Computed values

Compound; Space group; System; Method; Remark; Result; experiment
HfCsBr₃; P6₃/mmc; -; DFT (PBEsol); -; "ρ 5.861 g/cc; mean nearest-neighbor separation 2.920 Å; lattice parameter a 7.985 Å; c lattice constant 5.656 Å; ⟨d_NN⟩ (Hf site, 8-fold coordination) 2.767 Å"; -
ZrMg₂GeO₆; Pmm2; -; PBE+D3(BJ); -; V/N 12.9 Å^3/atom; -
WMoO6; -; sheet, +1% uniaxial strain along a shortest lattice vector; DFT (PBE); doubtful; electron affinity (EA) 6.91 eV; -
Pt2CuAl2; P3m1; -; DFT (PBEsol); -; electronic density of states near the Fermi level (within about 0.2 eV) 0.459 states/eV per atom; -
SiGe₃; P4̄m2; +2.4% biaxial strain in the (001) plane; SevenNet-l3i5 (machine-learned potential); -; V/N 23.4 Å^3/atom; -
In₄Cu₇Au; P3̄m1; -; DFT (PBEsol); -; electronic density of states near the Fermi level (within about 0.4 eV) 0.224 states/eV per atom; -
AlAuS₂; C2/m; -; DFT (PBE); -; E_form -0.44 eV per atom; -
paraelectric lithium metaniobate; R3̄c; at 16 GPa; PET-OMAD-S (machine-learned potential); -; V/N 9.7 Å^3/atom; LiNbO3 (R-3c) at ambient pressure: volume = 10.29 Å³/atom (diffraction)
Ge₅Si₁₁; Pm; +0.5% biaxial strain in the (001) plane; DFT (PBEsol); -; average electron effective mass 0.27 m_e; -
PaYO₄; I4₁/amd; +4.5% biaxial strain in the (001) plane; DFT (PBEsol); -; static ε_r 31.0; -
PbSnSTe; R3m; -; HSE06 hybrid DFT; -; calculated band gap 0.38 eV; -
boron nitride; Fmm2; +1.5% biaxial strain in the (010) plane; DFT-LDA; -; wavenumber of the lowest-lying optical phonon at the Brillouin zone centre (negative if imaginary) 738.7 cm^-1; -